Relaxed structures from a DFT study of interstitial Pd in Dy2O3 (Ia-3)

They can include metastable forms and reference structures, such as a clean host or a free molecule. Learned potentials proposed many of the starting structures, and made any amorphous part.

A periodic cell (Dy32O48Pd, charge +2, net moment 2 μB), relaxed in HSE06 with forces of up to 0.17 eV/Å left:
81
Lattice="0 0 -10.5989 0 10.5989 0 10.5989 0 0" pbc="T T T"
Dy 2.645 2.983 -10.598
Dy 0.015 5.28 -10.589
Dy 5.287 10.591 -10.597
O 3.794 1.366 -9.557
O 6.764 3.908 -9.583
O 1.514 6.659 -9.539
O 9.029 9.201 -9.452
O 9.536 1.51 -9.223
O 1.042 3.789 -9.217
O 6.434 6.851 -9.206
O 4.223 9.083 -9.234
O 6.65 1.058 -9.089
O 3.925 4.268 -9.108
O 1.374 9.578 -9.122
O 9.204 6.43 -9.031
Dy 5.256 2.642 -8.293
Dy 0.161 7.955 -8.277
Dy 2.977 0.017 -7.954
Dy 7.608 5.12 -7.96
Dy 8.274 0.157 -7.927
Dy 2.307 5.26 -7.933
Pd 7.941 7.938 -7.944
Dy 0.027 2.636 -7.594
Dy 5.122 7.921 -7.609
O 6.678 9.446 -6.856
O 1.358 1.01 -6.779
O 9.233 4.22 -6.798
O 3.91 6.298 -6.766
O 4.241 1.488 -6.67
O 6.346 3.767 -6.664
O 1.06 6.793 -6.653
O 9.448 9.025 -6.681
O 6.854 6.675 -6.435
O 9.118 1.369 -6.304
O 1.489 3.912 -6.33
O 3.77 9.217 -6.348
Dy 2.639 2.294 -5.289
Dy 7.952 2.973 -5.265
Dy 5.296 5.266 -5.285
Dy 10.595 5.285 -5.29
Dy 2.643 7.589 -5.258
Dy 0.001 10.583 -5.272
Dy 5.269 10.597 -5.298
Dy 7.923 8.271 -5.124
O 6.776 1.355 -4.274
O 3.811 3.92 -4.265
O 9.086 6.647 -4.224
O 1.492 9.213 -4.243
O 1.022 1.469 -3.926
O 9.556 3.791 -3.917
O 4.27 6.773 -3.928
O 6.301 9.116 -3.912
O 3.924 1.018 -3.814
O 6.667 4.238 -3.795
O 1.369 6.323 -3.796
O 9.221 9.533 -3.773
Dy 5.287 2.635 -2.989
Dy 0.022 7.928 -2.979
Dy 7.592 0.024 -2.647
Dy 2.986 5.283 -2.647
Dy 8.29 5.253 -2.641
Dy 2.298 10.593 -2.641
Dy 10.596 2.642 -2.299
Dy 5.262 7.948 -2.309
O 9.216 1.039 -1.493
O 1.36 4.259 -1.474
O 6.661 6.343 -1.515
O 3.915 9.553 -1.492
O 6.326 1.486 -1.371
O 4.262 3.808 -1.363
O 9.582 6.76 -1.376
O 1.013 9.103 -1.36
O 6.796 9.229 -1.064
O 1.472 1.357 -1.023
O 9.106 3.922 -1.014
O 3.792 6.663 -1.045
Dy 7.959 7.605 -0.164
Dy 10.587 0.011 -0.003
Dy 7.93 2.305 -0.023
Dy 5.283 5.293 -0.017
Dy 2.641 8.287 -0.03

A periodic cell (Dy32O48Pd, charge +1, net moment 1 μB), relaxed in HSE06 with forces of up to 0.11 eV/Å left:
81
Lattice="0 0 -10.5989 0 10.5989 0 10.5989 0 0" pbc="T T T"
Dy 2.619 2.973 -10.59
Dy 10.588 5.303 -10.579
Dy 5.297 10.584 -10.586
O 3.792 1.355 -9.557
O 6.753 3.87 -9.593
O 1.497 6.668 -9.532
O 9.045 9.2 -9.462
O 6.229 6.705 -9.293
O 9.557 1.507 -9.22
O 1.023 3.809 -9.216
O 4.226 9.092 -9.232
O 6.671 1.036 -9.082
O 3.906 4.232 -9.112
O 9.171 6.399 -9.053
O 1.373 9.569 -9.115
Dy 5.264 2.623 -8.298
Dy 0.112 7.978 -8.249
Dy 7.562 5.15 -7.984
Dy 2.975 0.006 -7.946
Dy 8.32 0.127 -7.903
Dy 2.308 5.272 -7.941
Pd 7.941 7.938 -7.944
Dy 0.02 2.654 -7.59
Dy 5.172 7.898 -7.638
O 1.378 1.046 -6.775
O 9.212 4.241 -6.806
O 3.911 6.307 -6.772
O 6.711 9.477 -6.834
O 4.261 1.469 -6.671
O 6.325 3.771 -6.667
O 1.058 6.784 -6.655
O 9.653 9.171 -6.594
O 6.838 6.676 -6.425
O 3.787 9.208 -6.355
O 9.129 1.408 -6.294
O 1.492 3.923 -6.33
Dy 2.664 2.305 -5.297
Dy 7.943 2.99 -5.276
Dy 5.305 5.292 -5.288
Dy 10.585 5.293 -5.301
Dy 2.638 7.603 -5.272
Dy 5.294 10.574 -5.308
Dy 0.024 0.033 -5.242
Dy 7.991 8.308 -5.185
O 6.795 1.347 -4.273
O 3.825 3.926 -4.279
O 9.095 6.663 -4.235
O 1.515 9.231 -4.216
O 1.087 1.533 -3.887
O 9.553 3.795 -3.919
O 4.25 6.78 -3.935
O 6.338 9.09 -3.922
O 3.945 1.008 -3.818
O 6.667 4.244 -3.794
O 1.358 6.33 -3.801
O 9.237 9.55 -3.748
Dy 5.294 2.627 -3.001
Dy 0.02 7.939 -2.966
Dy 2.967 5.271 -2.662
Dy 2.317 0.007 -2.627
Dy 7.59 0.005 -2.641
Dy 8.292 5.272 -2.647
Dy 10.589 2.651 -2.288
Dy 5.263 7.937 -2.322
O 9.215 1.033 -1.494
O 1.339 4.269 -1.471
O 6.645 6.326 -1.54
O 3.926 9.546 -1.487
O 6.329 1.482 -1.37
O 4.197 3.744 -1.402
O 9.544 6.786 -1.366
O 1.033 9.096 -1.353
O 3.769 6.645 -1.072
O 6.787 9.213 -1.054
O 1.459 1.352 -1.009
O 9.088 3.93 -1.015
Dy 7.891 7.568 -0.103
Dy 7.939 2.288 -0.012
Dy 5.259 5.244 -0.046
Dy 2.646 8.274 -0.017
Dy 10.577 10.584 0.001

A periodic cell (Dy32O48Pd), relaxed in HSE06 with forces of up to 0.13 eV/Å left:
81
Lattice="0 0 -10.5989 0 10.5989 0 10.5989 0 0" pbc="T T T"
Dy 2.621 2.961 -10.582
O 3.84 1.372 -9.575
O 6.784 3.922 -9.555
O 1.49 6.611 -9.58
O 9.034 9.201 -9.574
O 1.32 9.329 -9.315
O 9.509 1.525 -9.246
O 1.031 3.801 -9.22
O 6.317 6.786 -9.234
O 4.26 9.098 -9.234
O 6.647 1.035 -9.106
O 3.919 4.244 -9.101
O 9.19 6.295 -9.125
Dy 5.306 2.664 -8.297
Dy 10.546 7.858 -8.301
Dy 8.268 0 -7.951
Dy 2.312 5.299 -7.95
Dy 7.571 5.3 -7.95
Dy 3.171 10.597 -7.952
Pd 0.621 10.596 -7.946
Dy 10.544 2.74 -7.6
Dy 5.306 7.936 -7.602
O 9.19 4.305 -6.774
O 3.919 6.356 -6.799
O 6.649 9.565 -6.794
O 4.256 1.501 -6.668
O 6.315 3.814 -6.665
O 1.031 6.798 -6.68
O 9.508 9.075 -6.655
O 1.317 1.272 -6.582
O 9.032 1.397 -6.326
O 1.492 3.989 -6.322
O 6.785 6.677 -6.345
O 3.84 9.227 -6.326
Dy 5.307 0.011 -5.272
Dy 7.922 3.016 -5.289
Dy 5.285 5.322 -5.291
Dy 10.588 5.321 -5.291
Dy 2.621 7.639 -5.317
Dy 7.932 8.288 -5.298
Dy 10.531 0.044 -5.211
Dy 2.649 2.354 -5.248
O 9.076 6.672 -4.252
O 1.47 9.255 -4.273
O 6.787 1.389 -4.239
O 3.812 3.959 -4.235
O 1.049 1.51 -3.863
O 9.55 3.804 -3.925
O 4.225 6.816 -3.941
O 6.327 9.104 -3.932
O 3.931 1.066 -3.789
O 6.652 4.272 -3.793
O 1.362 6.357 -3.803
O 9.191 9.55 -3.772
Dy 5.294 2.666 -2.973
Dy 10.581 7.947 -3.006
Dy 2.973 5.298 -2.652
Dy 8.277 5.301 -2.651
Dy 2.31 0.001 -2.65
Dy 7.573 -0.001 -2.649
Dy 10.584 2.653 -2.295
Dy 5.297 7.934 -2.328
O 9.193 1.049 -1.53
O 1.362 4.244 -1.498
O 6.652 6.327 -1.508
O 3.931 9.532 -1.512
O 6.327 1.497 -1.371
O 4.224 3.785 -1.36
O 9.551 6.795 -1.376
O 1.05 9.088 -1.437
O 9.075 3.927 -1.051
O 3.81 6.641 -1.069
O 6.787 9.211 -1.061
O 1.471 1.345 -1.027
Dy 2.65 8.247 -0.053
Dy 10.533 10.556 -0.088
Dy 7.932 2.311 -0.001
Dy 5.284 5.279 -0.009
Dy 10.586 5.277 -0.01
Dy 7.922 7.583 -0.015
Dy 5.308 10.589 -0.031

A periodic cell (Dy32O48Pd, charge -1, net moment 1 μB), relaxed in HSE06:
81
Lattice="0 0 -10.5989 0 10.5989 0 10.5989 0 0" pbc="T T T"
Dy 2.584 3.015 -10.57
Dy 5.291 5.332 -10.597
Dy 7.951 7.635 -10.58
O 4.034 1.52 -9.814
O 6.835 3.987 -9.58
O 1.51 6.709 -9.556
O 9.124 9.257 -9.561
O 9.515 1.533 -9.247
O 0.97 3.92 -9.227
O 6.325 6.843 -9.217
O 4.217 9.221 -9.182
O 1.363 9.546 -9.169
O 6.716 1.067 -9.115
O 3.914 4.293 -9.11
O 9.236 6.399 -9.081
Dy 2.845 0.349 -8.385
Dy 5.346 2.699 -8.352
Dy 0.036 7.994 -8.266
Dy 8.309 0.014 -7.969
Dy 2.281 5.302 -7.956
Dy 7.62 5.342 -7.951
Dy 0.04 2.627 -7.667
Dy 5.249 7.988 -7.568
O 1.335 1.012 -6.782
O 4.272 1.571 -6.778
O 9.232 4.256 -6.828
O 3.906 6.292 -6.795
O 6.687 9.58 -6.843
O 6.376 3.823 -6.694
O 1.011 6.754 -6.663
O 9.541 9.112 -6.655
O 9.1 1.379 -6.35
O 1.495 3.911 -6.344
O 6.779 6.687 -6.346
Pd 2.513 10.044 -6.007
O 4.177 8.873 -5.796
Dy 5.354 0.065 -5.344
Dy 2.678 2.307 -5.322
Dy 7.96 3.005 -5.323
Dy 5.304 5.277 -5.313
Dy 10.571 5.27 -5.314
Dy 7.934 8.291 -5.306
Dy 10.519 0.013 -5.244
Dy 2.63 7.423 -5.215
O 6.843 1.396 -4.25
O 3.805 3.911 -4.257
O 9.083 6.665 -4.263
O 1.46 9.126 -4.143
O 1.049 1.505 -3.945
O 9.539 3.796 -3.937
O 4.283 6.684 -3.863
O 6.399 9.141 -3.921
O 3.977 1.08 -3.794
O 6.676 4.26 -3.811
O 9.224 9.53 -3.777
O 1.333 6.254 -3.747
Dy 5.316 2.66 -2.968
Dy 10.585 7.931 -2.961
Dy 7.634 0.015 -2.656
Dy 8.275 5.31 -2.651
Dy 2.345 10.593 -2.675
Dy 3.014 5.259 -2.611
Dy 5.314 7.959 -2.354
Dy 0.019 2.673 -2.33
O 9.255 1.087 -1.521
O 1.357 4.273 -1.476
O 6.667 6.362 -1.5
O 3.964 9.554 -1.503
O 6.394 1.503 -1.387
O 4.273 3.82 -1.365
O 9.514 6.818 -1.361
O 1.058 9.11 -1.361
O 1.532 1.391 -1.132
O 9.111 3.961 -1.063
O 6.843 9.223 -1.075
O 3.805 6.687 -1.038
Dy 0.041 0.071 -0.003
Dy 7.969 2.345 -0.022
Dy 10.588 5.354 -0.003
Dy 2.664 8.307 -0.009
Dy 5.39 10.586 -0.019

A periodic cell (Dy32O48Pd, charge -2), relaxed in HSE06:
81
Lattice="0 0 -10.5989 0 10.5989 0 10.5989 0 0" pbc="T T T"
Dy 2.705 2.988 -10.563
Dy 0.001 5.266 -10.596
Dy 0.008 10.576 -10.552
O 3.881 1.343 -9.607
O 6.834 3.885 -9.595
O 1.508 6.651 -9.579
O 9.099 9.219 -9.574
O 6.742 0.9 -9.343
O 6.349 6.801 -9.282
O 4.279 9.075 -9.285
O 9.558 1.495 -9.156
O 1.068 3.796 -9.226
O 3.951 4.263 -9.119
O 9.229 6.342 -9.141
O 1.393 9.507 -9.103
Dy 5.44 2.503 -8.263
Dy 10.584 7.934 -8.34
Dy 2.351 5.295 -7.972
Dy 7.573 5.321 -7.988
Dy 3.026 10.589 -8.007
Dy 8.189 0.084 -7.865
Dy 0.032 2.665 -7.603
Dy 5.295 7.928 -7.649
O 1.375 0.974 -6.875
O 9.17 4.264 -6.862
O 6.699 9.37 -6.866
O 6.806 1.453 -6.812
O 6.12 4.054 -6.822
O 3.915 6.367 -6.807
O 4.101 1.527 -6.734
O 1.046 6.842 -6.686
O 9.541 9.091 -6.723
O 1.535 3.959 -6.387
O 3.82 9.245 -6.393
O 6.803 6.661 -6.339
Dy 5.46 0.147 -5.495
Dy 7.588 2.946 -5.502
Dy 0.222 10.277 -5.421
Dy 2.634 2.301 -5.309
Dy 5.271 5.35 -5.301
Dy 10.571 5.275 -5.337
Dy 2.689 7.602 -5.318
Dy 7.964 8.26 -5.316
Pd 9.888 1.995 -4.992
O 3.78 3.934 -4.26
O 9.103 6.639 -4.268
O 6.742 1.418 -4.139
O 1.632 9.144 -4.136
O 6.398 9.139 -3.998
O 3.969 1.028 -3.855
O 4.247 6.819 -3.928
O 1.205 1.45 -3.828
O 9.75 3.941 -3.793
O 6.647 4.266 -3.84
O 1.392 6.308 -3.842
O 9.333 9.428 -3.823
Dy 5.276 2.629 -2.992
Dy 0.044 7.884 -2.957
Dy 7.723 0.032 -2.764
Dy 2.989 5.29 -2.653
Dy 8.316 5.25 -2.678
Dy 2.377 10.589 -2.627
Dy 5.357 7.959 -2.372
Dy 0.06 2.616 -2.258
O 9.281 1.009 -1.465
O 1.414 4.249 -1.459
O 6.687 6.335 -1.532
O 3.963 9.485 -1.536
O 6.372 1.498 -1.421
O 4.259 3.792 -1.372
O 9.567 6.756 -1.376
O 1.052 9.08 -1.339
O 6.866 9.223 -1.155
O 3.832 6.651 -1.066
O 1.546 1.342 -0.968
O 9.132 3.898 -1.032
Dy 5.346 10.567 -0.1
Dy 7.97 2.256 -0.034
Dy 5.323 5.264 -0.016
Dy 7.962 7.624 -0.037
Dy 2.678 8.256 -0.023

A periodic cell (Dy32O48Pd, charge +2), relaxed in HSE06 with forces of up to 0.12 eV/Å left:
81
Lattice="0 0 -10.5989 0 10.5989 0 10.5989 0 0" pbc="T T T"
Dy 2.611 2.97 -10.586
Dy 0.001 5.307 -10.582
Dy 5.292 10.588 -10.59
O 3.787 1.355 -9.559
O 6.731 3.852 -9.621
O 1.472 6.679 -9.513
O 6.207 6.684 -9.332
O 8.925 9.142 -9.319
O 9.557 1.49 -9.216
O 1.012 3.821 -9.213
O 4.209 9.091 -9.248
O 6.665 1.037 -9.065
O 3.893 4.233 -9.124
O 1.354 9.584 -9.116
O 9.095 6.529 -8.938
Dy 5.249 2.624 -8.302
Dy 0.143 8.009 -8.192
Dy 7.561 5.098 -8.018
Dy 2.976 0.006 -7.949
Dy 8.322 0.18 -7.87
Dy 2.308 5.271 -7.937
Pd 7.941 7.938 -7.945
Dy 5.142 7.867 -7.695
Dy 0.034 2.654 -7.585
O 6.788 9.348 -6.948
O 1.389 1.044 -6.763
O 9.217 4.241 -6.821
O 3.93 6.293 -6.771
O 4.272 1.457 -6.673
O 6.326 3.788 -6.671
O 6.959 6.735 -6.57
O 1.075 6.785 -6.639
O 9.673 9.193 -6.557
O 3.813 9.197 -6.374
O 9.151 1.425 -6.266
O 1.497 3.922 -6.329
Dy 2.671 2.306 -5.301
Dy 7.948 3 -5.274
Dy 5.301 5.279 -5.279
Dy 10.591 5.289 -5.297
Dy 2.649 7.609 -5.264
Dy 5.282 10.569 -5.304
Dy 0.043 0.05 -5.214
Dy 8.043 8.313 -5.163
O 6.797 1.339 -4.298
O 3.851 3.932 -4.302
O 9.096 6.658 -4.225
O 1.532 9.233 -4.199
O 6.352 9.082 -3.952
O 1.111 1.553 -3.867
O 9.551 3.8 -3.911
O 4.258 6.771 -3.942
O 3.964 0.986 -3.837
O 6.671 4.245 -3.794
O 1.36 6.329 -3.801
O 9.252 9.549 -3.727
Dy 5.299 2.619 -3.005
Dy 0.031 7.933 -2.953
Dy 2.961 5.264 -2.671
Dy 2.324 0.014 -2.618
Dy 7.59 0.009 -2.65
Dy 8.292 5.269 -2.636
Dy 10.583 2.659 -2.283
Dy 5.253 7.942 -2.338
O 6.628 6.326 -1.561
O 9.211 1.032 -1.494
O 1.32 4.292 -1.451
O 3.924 9.547 -1.488
O 6.331 1.479 -1.376
O 4.171 3.724 -1.421
O 9.532 6.794 -1.338
O 1.025 9.105 -1.347
O 3.752 6.644 -1.089
O 6.788 9.218 -1.063
O 1.433 1.345 -0.987
O 9.085 3.937 -0.99
Dy 5.241 5.226 -0.075
Dy 7.84 7.56 -0.126
Dy 7.934 2.277 -0.013
Dy 2.635 8.268 -0.024
Dy 10.581 10.597 -0.008

A periodic cell (Dy32O48Pd, charge +4), relaxed in DD-RSH-CAM:
81
Lattice="0 0 -10.5989 0 10.5989 0 10.5989 0 0" pbc="T T T"
O 3.817 1.379 -9.568
O 6.774 3.939 -9.616
O 1.499 6.662 -9.535
O 4.207 9.079 -9.266
O 8.87 9.131 -9.297
O 9.538 1.483 -9.237
O 1.062 3.79 -9.228
O 6.649 1.096 -9.092
O 3.942 4.295 -9.135
O 6.617 7.032 -9.144
O 1.364 9.603 -9.14
O 9.147 6.602 -8.867
Dy 5.257 2.668 -8.302
Dy 0.238 7.969 -8.244
Dy 2.995 0.034 -7.975
Dy 7.67 5.065 -7.982
Pd 7.958 7.943 -7.956
Dy 8.247 0.223 -7.93
Dy 2.323 5.253 -7.936
Dy 5.08 7.917 -7.668
Dy 0.062 2.619 -7.61
O 6.77 9.285 -7.044
O 1.376 0.992 -6.777
O 9.268 4.191 -6.82
O 3.955 6.283 -6.772
O 9.3 8.855 -6.768
O 4.257 1.498 -6.683
O 6.379 3.804 -6.675
O 1.111 6.807 -6.647
O 7.046 6.755 -6.614
O 3.819 9.223 -6.377
O 9.144 1.348 -6.296
O 1.502 3.908 -6.344
Dy 5.237 0.027 -5.273
Dy 2.651 2.303 -5.306
Dy 7.979 2.979 -5.267
Dy 5.274 5.221 -5.273
Dy 0.017 5.286 -5.299
Dy 2.683 7.596 -5.254
Dy 0.042 0.028 -5.233
Dy 7.933 8.232 -5.077
O 6.78 1.362 -4.308
O 3.832 3.918 -4.275
O 1.513 9.215 -4.255
O 9.094 6.633 -4.203
O 6.299 9.127 -3.952
O 1.04 1.47 -3.931
O 9.571 3.8 -3.921
O 4.311 6.765 -3.939
O 3.934 1.025 -3.83
O 6.686 4.242 -3.803
O 1.394 6.331 -3.813
O 9.239 9.522 -3.816
Dy 5.309 2.635 -2.997
Dy 0.049 7.923 -2.992
Dy 7.612 0.047 -2.681
Dy 3 5.294 -2.665
Dy 8.305 5.24 -2.632
Dy 2.318 10.592 -2.648
Dy 0.009 2.652 -2.315
Dy 5.269 7.963 -2.32
O 9.231 1.045 -1.51
O 1.385 4.262 -1.484
O 6.678 6.364 -1.497
O 3.923 9.555 -1.5
O 6.346 1.487 -1.392
O 4.278 3.817 -1.382
O 9.618 6.758 -1.361
O 1.007 9.121 -1.374
O 3.805 6.67 -1.058
O 6.823 9.252 -1.11
O 1.486 1.369 -1.038
O 9.137 3.926 -1.005
Dy 7.984 7.654 -0.235
Dy 5.276 5.259 -0.079
Dy 2.635 8.289 -0.06
Dy 5.302 0.001 -0.014
Dy 0.044 0.066 -0.039
Dy 7.939 2.308 -0.046
Dy 2.668 2.984 -0.007
Dy 0.081 5.26 -0.041

A periodic cell (Dy32O48Pd, charge +3, net moment 1 μB), relaxed in DD-RSH-CAM with forces of up to 0.11 eV/Å left:
81
Lattice="0 0 -10.5989 0 10.5989 0 10.5989 0 0" pbc="T T T"
O 3.811 1.373 -9.57
O 6.762 3.901 -9.616
O 1.49 6.676 -9.529
O 6.43 6.831 -9.254
O 4.214 9.086 -9.261
O 8.904 9.134 -9.31
O 9.55 1.487 -9.231
O 1.053 3.808 -9.225
O 6.66 1.073 -9.085
O 3.931 4.277 -9.13
O 1.363 9.592 -9.136
O 9.132 6.574 -8.911
Dy 5.259 2.651 -8.308
Dy 0.197 7.987 -8.224
Dy 2.994 0.02 -7.973
Dy 7.636 5.086 -8.002
Pd 7.959 7.943 -7.956
Dy 8.281 0.201 -7.91
Dy 2.324 5.266 -7.939
Dy 5.122 7.899 -7.688
Dy 0.059 2.636 -7.604
O 6.786 9.312 -7.001
O 1.387 1.01 -6.782
O 9.257 4.214 -6.827
O 3.956 6.294 -6.776
O 4.265 1.479 -6.687
O 6.367 3.8 -6.681
O 1.104 6.8 -6.65
O 9.487 9.055 -6.658
O 7.014 6.752 -6.602
O 3.828 9.21 -6.382
O 9.155 1.386 -6.296
O 1.507 3.914 -6.342
Dy 0.037 0.004 -5.26
Dy 5.268 0.009 -5.295
Dy 2.659 2.297 -5.307
Dy 7.977 2.99 -5.277
Dy 5.297 5.249 -5.28
Dy 0.011 5.294 -5.306
Dy 2.676 7.599 -5.264
Dy 7.99 8.271 -5.126
O 6.797 1.356 -4.308
O 3.844 3.922 -4.289
O 9.101 6.647 -4.218
O 1.522 9.215 -4.24
O 6.334 9.113 -3.961
O 1.062 1.491 -3.918
O 9.572 3.802 -3.923
O 4.298 6.773 -3.945
O 3.948 1.011 -3.836
O 6.69 4.242 -3.808
O 1.391 6.33 -3.812
O 9.249 9.533 -3.773
Dy 5.311 2.634 -3.006
Dy 0.046 7.925 -2.979
Dy 7.608 0.034 -2.67
Dy 3.003 5.287 -2.667
Dy 2.316 0.001 -2.646
Dy 8.308 5.253 -2.643
Dy 0.007 2.653 -2.307
Dy 5.272 7.961 -2.334
O 9.227 1.045 -1.505
O 1.37 4.276 -1.477
O 6.668 6.353 -1.54
O 3.927 9.556 -1.501
O 6.345 1.485 -1.39
O 4.256 3.796 -1.395
O 9.584 6.773 -1.352
O 1.02 9.113 -1.368
O 3.796 6.671 -1.073
O 6.816 9.239 -1.095
O 1.474 1.365 -1.024
O 9.12 3.931 -1.005
Dy 7.927 7.615 -0.187
Dy 5.282 5.283 -0.053
Dy 0.021 0.039 -0.033
Dy 7.94 2.298 -0.036
Dy 2.659 2.99 -0.005
Dy 0.05 5.278 -0.017
Dy 2.642 8.287 -0.049
Dy 5.307 10.592 -0.007

A periodic cell (Dy32O48Pd, charge +2, net moment 2 μB), relaxed in DD-RSH-CAM:
81
Lattice="0 0 -10.5989 0 10.5989 0 10.5989 0 0" pbc="T T T"
Dy 0.013 5.277 -10.585
Dy 5.294 10.586 -10.592
O 3.797 1.367 -9.558
O 6.762 3.913 -9.579
O 1.508 6.662 -9.535
O 9.021 9.195 -9.44
O 9.533 1.505 -9.219
O 1.046 3.792 -9.213
O 6.445 6.858 -9.201
O 4.216 9.082 -9.235
O 6.65 1.065 -9.088
O 3.925 4.27 -9.107
O 1.368 9.574 -9.123
O 9.199 6.442 -9.023
Dy 5.255 2.643 -8.294
Dy 0.154 7.954 -8.269
Dy 2.977 0.016 -7.958
Dy 7.616 5.127 -7.959
Dy 8.266 0.15 -7.928
Dy 2.307 5.261 -7.929
Pd 7.941 7.938 -7.944
Dy 0.029 2.635 -7.593
Dy 5.13 7.922 -7.619
O 6.684 9.434 -6.864
O 1.359 1.008 -6.78
O 9.232 4.213 -6.8
O 3.916 6.302 -6.764
O 4.238 1.485 -6.674
O 6.35 3.772 -6.668
O 1.068 6.794 -6.652
O 9.437 9.018 -6.686
O 6.861 6.681 -6.447
O 3.775 9.214 -6.353
O 9.12 1.364 -6.308
O 1.487 3.91 -6.329
Dy 5.271 0 -5.302
Dy 2.638 2.291 -5.289
Dy 7.955 2.974 -5.268
Dy 5.3 5.267 -5.283
Dy 10.589 5.29 -5.295
Dy 2.646 7.588 -5.257
Dy 0.003 10.579 -5.273
Dy 7.925 8.263 -5.133
O 6.778 1.356 -4.276
O 3.812 3.917 -4.263
O 9.085 6.647 -4.218
O 1.489 9.208 -4.24
O 1.023 1.469 -3.922
O 9.555 3.793 -3.915
O 4.273 6.775 -3.927
O 6.306 9.117 -3.918
O 3.92 1.02 -3.814
O 6.672 4.235 -3.797
O 1.371 6.324 -3.799
O 9.217 9.529 -3.778
Dy 5.287 2.635 -2.993
Dy 0.018 7.924 -2.979
Dy 7.591 0.025 -2.648
Dy 2.99 5.283 -2.648
Dy 8.292 5.252 -2.64
Dy 2.294 10.593 -2.64
Dy 10.596 2.642 -2.296
Dy 5.265 7.952 -2.309
O 9.211 1.042 -1.491
O 1.363 4.258 -1.474
O 6.665 6.347 -1.51
O 3.913 9.552 -1.489
O 6.327 1.484 -1.373
O 4.261 3.809 -1.366
O 9.576 6.759 -1.37
O 1.011 9.101 -1.361
O 6.797 9.229 -1.07
O 1.472 1.36 -1.025
O 9.104 3.921 -1.013
O 3.795 6.668 -1.048
Dy 7.957 7.613 -0.156
Dy 10.583 0.01 -0.005
Dy 7.927 2.303 -0.02
Dy 2.645 2.987 0.001
Dy 5.281 5.297 -0.015
Dy 2.638 8.288 -0.031

A periodic cell (Dy32O48Pd, charge +1, net moment 1 μB), relaxed in DD-RSH-CAM:
81
Lattice="0 0 -10.5989 0 10.5989 0 10.5989 0 0" pbc="T T T"
Dy 2.622 2.974 -10.593
Dy 10.589 5.299 -10.577
Dy 5.299 10.582 -10.584
O 3.793 1.356 -9.555
O 6.752 3.872 -9.588
O 1.493 6.671 -9.531
O 9.047 9.198 -9.459
O 6.243 6.708 -9.287
O 9.553 1.504 -9.218
O 1.028 3.809 -9.214
O 4.223 9.092 -9.231
O 6.671 1.04 -9.081
O 3.905 4.233 -9.112
O 9.17 6.404 -9.056
O 1.371 9.565 -9.116
Dy 5.262 2.624 -8.298
Dy 0.108 7.975 -8.246
Dy 7.568 5.155 -7.983
Dy 2.976 0.003 -7.948
Dy 8.314 0.122 -7.904
Dy 2.307 5.274 -7.939
Pd 7.941 7.938 -7.944
Dy 0.021 2.654 -7.589
Dy 5.176 7.901 -7.641
O 1.378 1.044 -6.775
O 9.212 4.237 -6.806
O 3.913 6.311 -6.771
O 6.712 9.472 -6.831
O 4.255 1.468 -6.673
O 6.329 3.774 -6.67
O 1.061 6.784 -6.656
O 9.64 9.168 -6.6
O 6.836 6.678 -6.428
O 3.791 9.205 -6.356
O 9.13 1.405 -6.299
O 1.49 3.921 -6.332
Dy 2.662 2.303 -5.295
Dy 7.946 2.989 -5.278
Dy 5.306 5.291 -5.287
Dy 10.584 5.295 -5.303
Dy 2.638 7.601 -5.271
Dy 5.293 10.577 -5.31
Dy 0.023 0.028 -5.246
Dy 7.99 8.303 -5.188
O 6.793 1.35 -4.272
O 3.825 3.922 -4.276
O 9.095 6.661 -4.231
O 1.512 9.228 -4.215
O 1.083 1.527 -3.888
O 9.551 3.797 -3.918
O 4.251 6.78 -3.933
O 6.34 9.093 -3.924
O 3.941 1.012 -3.818
O 6.67 4.24 -3.797
O 1.359 6.331 -3.803
O 9.234 9.548 -3.752
Dy 5.29 2.627 -3
Dy 0.017 7.937 -2.969
Dy 2.97 5.269 -2.662
Dy 2.314 0.008 -2.626
Dy 7.591 0.007 -2.641
Dy 8.292 5.27 -2.647
Dy 10.592 2.651 -2.288
Dy 5.266 7.939 -2.319
O 9.213 1.037 -1.491
O 1.343 4.266 -1.47
O 6.649 6.328 -1.536
O 3.924 9.546 -1.486
O 6.331 1.481 -1.371
O 4.2 3.751 -1.4
O 9.542 6.783 -1.364
O 1.033 9.096 -1.355
O 3.772 6.649 -1.073
O 6.788 9.215 -1.057
O 1.459 1.355 -1.013
O 9.089 3.927 -1.016
Dy 7.892 7.573 -0.1
Dy 7.937 2.289 -0.011
Dy 5.261 5.25 -0.043
Dy 2.646 8.276 -0.018
Dy 10.577 10.585 -0.001
